Computed values

NaBiZr2O6 [Imm2] by r2SCAN meta-GGA (remark: without LO-TO splitting) => highest optical phonon frequency at Γ 775 cm⁻¹
HInS2 [R3m] by PBEsol+D3(BJ) (remark: without LO-TO splitting) => highest optical phonon frequency at Γ 871 cm⁻¹
PtRhRuV [Pmmm] by GGA-PBEsol (remark: without LO-TO splitting) => highest optical phonon frequency at Γ 231 cm⁻¹
Y2Ge [R-3m] by PET-OMat-S (machine-learned potential) (remark: doubtful: it relaxed to a cell whose proportions differ from the given one's by over 8%; without LO-TO splitting) => highest optical phonon frequency at Γ 179 cm⁻¹
AlGa6YN8 [P-42m] by GFN1-xTB (tight binding) (remark: without LO-TO splitting) => highest optical phonon frequency at Γ 559 cm⁻¹
alpha-oxygen [C2/m], under 4.5 GPa by rVV10 (remark: without LO-TO splitting) => highest optical phonon frequency at Γ 1509 cm⁻¹
Pb3Nb5 [Cmmm] by HSE06 hybrid DFT (remark: without LO-TO splitting) => highest optical phonon frequency at Γ 229 cm⁻¹
KCl2 [I4/mmm] by GGA-PBEsol (remark: without LO-TO splitting) => highest optical phonon frequency at Γ 373 cm⁻¹
MgTi3C [Pm-3m], in the Ti3AlC lattice by r2SCAN meta-GGA (remark: without LO-TO splitting) => highest optical phonon frequency at Γ 698 cm⁻¹
Pd2PtTi [P4/mmm] by MACE-MPA-0 (machine-learned potential) (remark: without LO-TO splitting) => highest optical phonon frequency at Γ 212 cm⁻¹
Al5P3NSb [R3m] by r2SCAN meta-GGA (remark: without LO-TO splitting) => highest optical phonon frequency at Γ 686 cm⁻¹
CdCsAs [C2/m] by r²SCAN+D3(BJ) (remark: without LO-TO splitting) => highest optical phonon frequency at Γ 209 cm⁻¹
Sr2H4SeS3 [Cm] by r²SCAN+D3(BJ) (remark: without LO-TO splitting) => highest optical phonon frequency at Γ 2685 cm⁻¹
B4AlSb3As2 [Imm2], +0.75% uniaxial strain along [001] by r2SCAN meta-GGA (remark: without LO-TO splitting) => highest optical phonon frequency at Γ 610 cm⁻¹
MgCdPt2In2 [P-4m2], +1% biaxial strain in the (001) plane by GGA-PBEsol (remark: without LO-TO splitting) => highest optical phonon frequency at Γ 247 cm⁻¹
SrCO3 (strontium carbonate) [R3m], +2% [1-100] uniaxial strain by PBEsol+D3(BJ) (remark: without LO-TO splitting) => highest optical phonon frequency at Γ 1441 cm⁻¹; vs experiment: unstrained SrCO3 (Pnma): highest zone-centre phonon = 1546 cm⁻¹ (298 K, Raman spectroscopy)
Mo2V [I4/mmm] by r2SCAN meta-GGA (remark: without LO-TO splitting) => highest optical phonon frequency at Γ 304 cm⁻¹
GaIn3As4 [P-4m2], in the In3GaSb4 lattice by DFT-LDA (remark: without LO-TO splitting) => highest optical phonon frequency at Γ 194 cm⁻¹
TaSnGe2 [Pmc21] by HSE12 (remark: without LO-TO splitting) => highest optical phonon frequency at Γ 257 cm⁻¹
Ti2NiAu [P4mm] by PET-OMat-S (machine-learned potential) (remark: without LO-TO splitting) => highest optical phonon frequency at Γ 275 cm⁻¹
MnFeInGa [Pmmm], -2% biaxial strain in the (010) plane by r2SCAN meta-GGA (remark: without LO-TO splitting) => highest optical phonon frequency at Γ 236 cm⁻¹
OsP4 (osmium tetraphosphide) [C2221] by r2SCAN meta-GGA (remark: without LO-TO splitting) => highest optical phonon frequency at Γ 541 cm⁻¹
Ti2CuCo [Imm2], in the CoCuAl2 lattice by MACE-MPA-0 (machine-learned potential) (remark: doubtful: it relaxed to a cell whose proportions differ from the given one's by over 8%; without LO-TO splitting) => highest optical phonon frequency at Γ 302 cm⁻¹
SnGe12Si3 [P3m1] by GGA-PBEsol (remark: without LO-TO splitting) => highest optical phonon frequency at Γ 387 cm⁻¹